DFT results

Ti6BSi2 (space group P-62m) | GGA-PBE | DOS at E<sub>F</sub> 0.607 states/eV per atom
Ga1 Ni1 Sn1 (space group I4mm, no. 107) | GGA-PBEsol | volume per atom 17.0 A^3/atom
Ca1 Fe1 Nd2 O6 (space group R-3, no. 148) | GGA-PBEsol | maximum site-projected spin moment 2.784 μB
ordered Ge<sub>0.8</sub>Si<sub>0.2</sub> (space group C2/m, no. 12), +0.8% (100) biaxial strain | HSE06@PBE | theoretical lowest direct bandgap 0.653 eV [measured: Ge0.8Si0.2 (hexagonal (lonsdaleite, 2H) random alloy, P63/mmc): band gap 0.57 eV (nanostructure, 4 K, photoluminescence)]